Pb$_2$TiSnO$_6$ [Fm-3m, cubic] by DFT-PBE (remark: doubtful) → hole mass (harmonic mean over directions) 1.530 m_e
In$_2$PAs [P-4m2, tetragonal], +3% biaxial strain in the (001) plane, other dimensions held by DFT-PBE → mean distance to the nearest neighbour 2.667 Å, shortest distance from In to its first shell of neighbours 2.652 Å, longest distance from In to its first shell of neighbours 2.711 Å
Mg$_2$TlZn [F-43m, cubic], on the lattice of Mg2TlAl by DFT-r2SCAN → mean distance to the nearest neighbour 3.073 Å, mean distance from the Zn site to its 8 nearest neighbours 3.073 Å
WMoN$_2$ [C2/m, monoclinic], +0.5% uniaxial strain along [010] by DFT-PBE → longest distance from W to its first shell of neighbours 2.196 Å, mean transverse strain -0.123 %
PdAgCuIn [P3m1, trigonal] by PET-OMAD-S (machine-learned potential) → formation energy 0.00 eV/atom
Na$_3$As [P6$_3$/mmc, hexagonal], on the lattice of Na3Sb by DFT-r2SCAN → lowest optical phonon at the zone centre (negative if imaginary) 52.34 cm⁻¹
Co$_2$RhAl [Immm, orthorhombic] by DFT-PBE (remark: doubtful: it includes the strain energy of another functional's geometry) → formation energy -0.29 eV/atom
CoNiSi$_4$ [P4/mmm, tetragonal], +1% biaxial strain in the (001) plane by GFN1-xTB (tight binding) → volume 14.2 Å³/atom
SiGe7 [P-43m] by revTPSS → calculated band gap 0.40 eV
Fe$_7$Ni [C2/m, monoclinic], +1.6% uniaxial strain along [100] by DFT-PBE → longest distance from Ni to its first shell of neighbours 2.513 Å, mean transverse strain -0.402 %
WSe$_3$ [P4/nmm, tetragonal] by DFT-r2SCAN → volume 34.9 Å³/atom
baddeleyite-type TaNO, +1.6% biaxial strain in the (010) plane by DFT (LDA) → lattice constant a 5.008 Å, lattice constant b 4.947 Å, lattice constant c 5.233 Å, density 10.97 g/cm³, mean distance to the nearest neighbour 2.015 Å, shortest distance from N to its first shell of neighbours 2.046 Å [experimental value: TaNO (baddeleyite (monoclinic), P21/c): a = 4.967, b = 5.035, c = 5.183 Å (300 K, powder XRD, on the paper's own axes)]
Cd$_2$V$_2$O$_7$ [Fd-3m, cubic] by DFT-PBEsol (remark: without LO-TO splitting) → highest zone-center phonon 814 cm-1
ZnSnS$_3$ [R3c, rhombohedral] by PET-OMat-S+D3(BJ) (machine-learned potential) → energy relative to the P3m1 structure 17.73 meV/atom
Ga2AlAs3 [I-4m2] by vdW-DF-cx → elastic constant C33 103.3 GPa, elastic constant C44 50.84 GPa, Poisson's ratio (Hill average) 0.251, Vickers hardness (empirical estimate) 6.026 GPa, longitudinal speed of sound in a polycrystal 5.118 km/s, transverse speed of sound in a polycrystal 2.951 km/s
ScTaGa2As2 [F222] by DFT-PBEsol → lattice constant a 5.085 Å, lattice constant b 8.753 Å, lattice constant c 8.966 Å, density 8.574 g/cm³, mean distance to the nearest neighbour 2.670 Å, shortest distance from Ta to its first shell of neighbours 2.697 Å